We ran DFT-PBEsol on AlBP2 (R3m) and found that its bulk modulus is 108 GPa. When α-MoB$_{2}$ is calculated with DFT-PBEsol, the bulk modulus is 321 GPa. Experiment gives it a bulk modulus of 317 GPa (powder, synchrotron XRD in a diamond anvil cell to 32.1 GPa). We ran PBE0@PBE on CaC$_{2}$-I (I4/mmm) (+3% strain along [110], no Poisson relaxation) and found that its calculated smallest direct gap is 4.526 eV. We ran PBEsol on HSE06 bands + spin-orbit coupling on MgHgS$_{2}$ (P$\bar{4}$m2) (uniaxial strain ∥ [001]: -1%) and found that its electron mobility at 300 K (mean over directions) is 211.4 cm²/(V s), its electron mobility at 300 K (along the stress) is 211.3 cm²/(V s) and its electron mobility at 300 K (across the stress, on average) is 211.4 cm²/(V s). We ran DFT-PBEsol on C15 HfZn$_{2}$ (Fd$\bar{3}$m) ((001) plane strained biaxially by +0.8%) and found that its resistivity from phonons at 300 K (in the basal plane) is 68.81 μΩ cm, its resistivity from phonons at 300 K (along c) is 76.24 μΩ cm, its electron-phonon coupling constant λ is 0.808 and its electrons' mean free path at 300 K is 1.817 nm. When ScGaN$_{2}$ (P3m1) (+2% equibiaxial strain in (0001), other strain components zero) is calculated with MACE-MPA-0 (machine-learned potential), the energy relative to the unstrained cell is 7.611 meV/atom and the mean in-plane stress, positive in tension is 4.538 GPa. We ran DFT-PBEsol on AlZrC$_{2}$ (R$\bar{3}$m) (at the lattice parameters of HfZrC$_{2}$) and found that its mean distance to the nearest neighbour is 2.307 Å and its mean distance from the Al site to its 6 nearest neighbours is 2.294 Å. When GeSiO$_{4}$ (I$\bar{4}$) is calculated with DFT-PBE, the mean electron mass is 0.55 electron masses. When zinc-blende ZnS (F$\bar{4}$3m) is calculated with DFT-PBEsol, the mean lattice thermal conductivity at 300 K is 41.06 W/(m K) and the mean lattice thermal conductivity at 300 K with a single isotope of each element is 47.54 W/(m K). Experimentally, it has a thermal conductivity of 27 W/(m K) (m-ZnS grade). We ran PET-MAD-S 1.6 (machine-learned potential) on TaNbN$_{2}$ (P$\bar{3}$m1) and found that its shear modulus (Hill average) is 183.9 GPa, its Young's modulus (Hill average) is 446.9 GPa, its elastic constant C11 is 501.7 GPa, its elastic constant C12 is 189.2 GPa, its elastic constant C13 is 91.56 GPa and its elastic constant C33 is 602.4 GPa. We ran PET-OMAD-S (machine-learned potential) on NiAl$_{3}$ (P$\bar{6}$m2) and found that its shear modulus (Hill average) is 36.22 GPa, its Young's modulus (Hill average) is 97.76 GPa, its elastic constant C11 is 151.2 GPa, its elastic constant C12 is 89.70 GPa, its elastic constant C13 is 71.58 GPa and its elastic constant C33 is 211.3 GPa. Experiment gives NiAl3 (Pnma) a Young's modulus of 143 GPa. When KYTe$_{2}$ (R$\bar{3}$m) is calculated with DFT-PBEsol, the energy of formation is -1.40 eV per atom. When BaAlGe (I4$_{1}$md) is calculated with DFT-PBEsol, the volume is 27.1 Å³ per atom. We ran DFT-PBEsol on Ca$_{4}$SeS$_{3}$ (Pm$\bar{3}$m) and found that its longitudinal speed of sound in a polycrystal is 6.098 km/s, its transverse speed of sound in a polycrystal is 3.638 km/s and its elastic Debye temperature is 420.5 K. We ran GW (G0W0 from PBE) on hexagonal Y2O2S (P-3m1) and found that its calculated band gap is 4.62 eV. In experiments on it, the band gap is 4.8 eV. When Mg4Ag3AuSb4 (P-43m) is calculated with optB88-vdW, the density of states within about 0.4 eV of the Fermi level is 0.153 states/eV per atom. When fcc Al ((110) plane strained biaxially by +1%) is calculated with DFT-r2SCAN (remark: doubtful: the k-mesh, or the interpolation on it, may be too coarse), the resistivity at 300 K is 2.3 μΩ cm. As measured, unstrained Al (fcc, Fm-3m) has a resistivity of 2.67 μΩ cm (293 K). We ran HSE06@PBE on dolomite-type CdMgC$_{2}$O$_{6}$ (R$\bar{3}$) and found that its calculated smallest direct gap is 6.455 eV. We ran DFT-PBEsol on L12 PdCu$_{3}$ (Pm$\bar{3}$m) and found that its volume is 12.2 Å³ per atom. When it is measured, the volume is 12.56 Å³/atom (diffraction). We ran DFT-PBEsol on Sn2SiO4 (Fd-3m) and found that its shear modulus (Hill average) is 26.18 GPa, its Young's modulus (Hill average) is 73.67 GPa, its elastic constant C11 is 182.8 GPa, its elastic constant C12 is 106.0 GPa, its elastic constant C44 is 20.17 GPa and its Poisson's ratio (Hill average) is 0.407. When hcp Hf (P6$_{3}$/mmc) is calculated with DFT-r2SCAN, the density of states within about 0.2 eV of the Fermi level is 0.697 states/eV per atom and the mean Fermi velocity is 4.342 10⁵ m/s. When AlBAs$_{2}$ (R3m) is calculated with PBEsol on HSE06 bands + spin-orbit coupling, the hole mobility at 300 K (in the basal plane) is 852.0 cm²/(V s), the hole mobility at 300 K (along c) is 193.2 cm²/(V s), the hole mobility at 300 K (in the strained plane, on average) is 852.0 cm²/(V s) and the hole mobility at 300 K (normal to the strained plane) is 193.2 cm²/(V s). We ran TPSS on Mg$_{2}$NiAgSb$_{2}$ (P$\bar{4}$m2) and found that its density of states within about 0.4 eV of the Fermi level is 0.284 states/eV per atom. We ran DFT-PBEsol on CaGaSnH (P3m1) and found that its bulk modulus is 47 GPa. When WTaGe$_{2}$Si$_{2}$ (P4mm) is calculated with DFT-r2SCAN, the lowest optical phonon at the zone centre (negative if imaginary) is 129.4 cm⁻¹. When ZnTe (F-43m) is calculated with DFT-PBEsol, the hole mass (harmonic mean over directions) is 0.185 m_e. Experimentally, it has a hole mass of 0.6 m_e (zinc blende, single value). We ran Stillinger-Weber (force field) on Zn2SSe (P3m1) (-0.8% biaxial strain in the (0001) plane) and found that its volume is 21.2 Å³ per atom. We ran DFT-PBEsol on AlBN$_{2}$ (P$\bar{4}$m2) (+4.5% equibiaxial strain in (001), other strain components zero) and found that its mean distance to the nearest neighbour is 1.747 Å, its shortest distance from B to its first shell of neighbours is 1.701 Å and its longest distance from B to its first shell of neighbours is 1.701 Å. We ran SevenNet-0 (machine-learned potential) on Hf$_{3}$MoN$_{4}$ (P$\bar{6}$m2) and found that its bulk modulus is 264 GPa. We ran DFT-r2SCAN on WVN$_{2}$ (P$\bar{6}$m2) and found that its density of states within about 0.2 eV of the Fermi level is 0.489 states/eV per atom, its mean Fermi velocity is 4.382 10⁵ m/s, its Drude plasma energy (mean over directions) is 5.392 eV, its Drude plasma energy (in the basal plane) is 5.285 eV, its Drude plasma energy (along c) is 5.600 eV and its resistivity times mean free path, ρλ (mean over directions) is 7.896 10⁻¹⁶ Ω m². We ran DFT-r2SCAN on Ti$_{2}$HfCN$_{2}$ (I4/mmm) and found that its bulk modulus is 269 GPa. When Ti$_{2}$NbCN$_{2}$ (P3m1) is calculated with DFT-r2SCAN, the bulk modulus is 294 GPa.